{"formula": "TiP", "sg": "P63/mmc", "xc": "LDA", "remark": "doubtful", "ΔH_f [eV atom⁻¹]": -1.2, "observed": "formation enthalpy -283 kJ/mol (hexagonal, 298 K)"}
{"formula": "NiFe", "sg": "R-3m", "case": "+0.8% biaxial strain in the (0001) plane", "xc": "MACE-MPA-0 (machine-learned potential)", "average volume per atom [Å³ per atom]": 12, "observed": "unstrained NiFe (P4/mmm): volume 11.49 Å³/atom (diffraction)"}
{"formula": "Mn3Co6Ga2Ge", "sg": "P-3m1", "case": "-1.5% uniaxial strain along [11-20]", "xc": "PBE", "cell length a [Å]": 4.050, "unit-cell parameter c [Å]": 9.931, "crystallographic density D_x [g/cc]": 8.696, "average nearest-neighbor distance ⟨d_NN⟩ [Å]": 2.452, "d_min(Ge–first shell) [Å]": 2.451, "largest Ge–ligand distance in the first coordination shell [Å]": 2.477}
{"formula": "InGa2N3", "sg": "C222", "xc": "PBE+D3", "theoretical band gap [eV]": 0.7}
{"formula": "TaNbO5", "sg": "Pmmm", "xc": "PBEsol", "crystallographic density D_x [g/cc]": 6.132, "cell length a [Å]": 3.827, "cell parameter along the b axis [Å]": 3.851, "unit-cell parameter c [Å]": 13.00}
{"formula": "HfSnO4", "sg": "P-4m2", "xc": "HSE06", "theoretical lowest direct bandgap [eV]": 3.576}
{"formula": "LaScAl2O6", "sg": "P-3m1", "xc": "SevenNet-0 (machine-learned potential)", "lowest zone-center optical phonon frequency (negative if imaginary) [cm⁻¹]": 107.2}
{"formula": "Cd3PAs", "sg": "Cmme", "xc": "PET-OMAD-S (machine-learned potential)", "isotropic shear modulus μ (Hill approximation) [GPa]": 18.41, "VRH-averaged elastic modulus E [GPa]": 49.91}
{"formula": "Na2Ti2Sb2O", "sg": "I4/mmm", "case": "+2.4% biaxial strain in the (001) plane", "xc": "PBEsol", "total magnetic moment per atom [μB/atom]": 0.1}
{"formula": "rock-salt ZrN", "xc": "PBE", "c44 [GPa]": 119.4, "direction-averaged Drude plasma frequency [eV]": 8.706, "(ρλ)_avg over directions [10⁻¹⁶ Ω m²]": 6.701, "Poisson's ratio (Voigt–Reuss–Hill average)": 0.249, "longitudinal wave speed c_L in a polycrystal [km/s]": 7.918, "polycrystalline shear wave velocity [km/s]": 4.577, "observed": "C44 138 GPa (rock salt), Poisson's ratio 0.25; ZrN (Fm-3m): plasma energy 7.66 eV (film, 295 K, Drude-Lorentz fit to published optical spectra)"}
{"formula": "ordered WTe0.75S1.25", "case": "2D sheet", "xc": "SCAN", "remark": "doubtful", "work function Φ [eV]": 5.2}
{"formula": "ScZnAlO4", "sg": "R3m", "case": "-1% (0001) biaxial strain", "xc": "PBE", "strain energy per atom [meV per atom]": 2.072, "mean biaxial stress (tension positive) [GPa]": -3.041}
{"formula": "Fe2CoCu", "sg": "P2/m", "xc": "PET-OMat-S (machine-learned potential)", "remark": "without LO-TO splitting", "highest phonon wavenumber at q = 0 (without LO–TO splitting) [cm⁻¹]": 302}
{"formula": "Hf2TiCN2", "sg": "Imm2", "xc": "PBEsol", "average volume per atom [Å³ per atom]": 11}
{"formula": "Si3CGe2", "sg": "Imm2", "xc": "PW91", "DOS within ~0.2 eV of E_F [states/eV per atom]": 0.082}
{"formula": "Ga4PBiSb2", "sg": "I-4", "xc": "PET-OMat-S (machine-learned potential)", "isotropic shear modulus μ (Hill approximation) [GPa]": 29.14, "VRH-averaged elastic modulus E [GPa]": 72.30, "c11 [GPa]": 74.01, "c12 [GPa]": 33.60, "c13 [GPa]": 32.61, "c33 [GPa]": 72.68}
{"formula": "PtNiTe2", "sg": "R3m", "case": "+0.8% biaxial strain in the (0001) plane", "xc": "PET-OMAD-S (machine-learned potential)", "strain energy per atom [meV per atom]": 1.375, "mean biaxial stress (tension positive) [GPa]": 1.289}
{"formula": "InGaAl2O6", "sg": "R3", "xc": "MACE-MPA-0 (machine-learned potential)", "lowest zone-center optical phonon frequency (negative if imaginary) [cm⁻¹]": 153.1}
{"formula": "Mo2RhPt", "sg": "P3m1", "xc": "PBEsol", "average volume per atom [Å³ per atom]": 15}
{"formula": "HfTiSi4", "sg": "Amm2", "case": "+0.75% uniaxial strain along [100]", "xc": "PBEsol", "largest Si–ligand distance in the first coordination shell [Å]": 2.769, "average Poisson strain [%]": -0.210}
{"formula": "2H-SiC", "sg": "P6_3mc", "xc": "PBE", "orientationally averaged effective hole mass (harmonic average) [m₀]": 0.706, "observed": "SiC (4H, P63mc): hole mass 1 m_e (density-of-states)"}
{"formula": "zinc-blende AlP", "sg": "F-43m", "xc": "PBE", "crystallographic density D_x [g/cc]": 2.307, "average nearest-neighbor distance ⟨d_NN⟩ [Å]": 2.384, "cell length a [Å]": 5.506, "average distance from the P site to its 4 nearest neighbors [Å]": 2.384, "observed": "density 2.4 g/cm³ (cubic, 300 K), a = 5.451 Å (cubic)"}
{"formula": "MgZn2S2Se", "sg": "P3m1", "xc": "LAK", "m_e* [m₀]": 0.22}
{"formula": "GeTiO3", "sg": "P4mm", "xc": "PBEsol", "lowest zone-center optical phonon frequency (negative if imaginary) [cm⁻¹]": -107.7}
{"formula": "NiPt", "sg": "P3m1", "case": "spin polarisation off", "xc": "r2SCAN", "remark": "doubtful", "DOS within ~0.4 eV of E_F [states/eV per atom]": 1.748}
{"formula": "MgZnHfSnO6", "sg": "R3", "case": "+1.2% uniaxial strain along [0001]", "xc": "HSE06@PBE", "theoretical band gap [eV]": 5.0}
{"formula": "Mg4ZrSnO8", "sg": "P2/m", "case": "+1.5% (001) biaxial strain", "xc": "HSE06@PBE", "theoretical band gap [eV]": 5.1}
{"formula": "In2GaAs3", "sg": "P6_3mc", "xc": "PBE0", "theoretical band gap [eV]": 0.4}
{"formula": "CuZn3O4", "sg": "C2/m", "case": "-1.5% (001) biaxial strain", "xc": "LDA", "largest Cu–ligand distance in the first coordination shell [Å]": 1.964, "out-of-plane strain ε_⊥ for the (001) orientation [%]": 1.750}
{"formula": "ReO3-type AlF3", "case": "-2% (001) biaxial strain", "xc": "PET-MAD-S 1.6 (machine-learned potential)", "average volume per atom [Å³ per atom]": 11, "observed": "unstrained AlF3 (R-3c): volume 10.92 Å³/atom (diffraction)"}
{"formula": "YGaN2", "sg": "R-3m", "xc": "PW91", "theoretical band gap [eV]": 1.6}
{"formula": "Pb2SSe", "sg": "R-3m", "xc": "GW (G₀W₀@PBE)", "theoretical band gap [eV]": 0.8, "observed": "PbS0.5Se0.5 (alloy, Fm-3m): band gap 0.33 eV (300 K)"}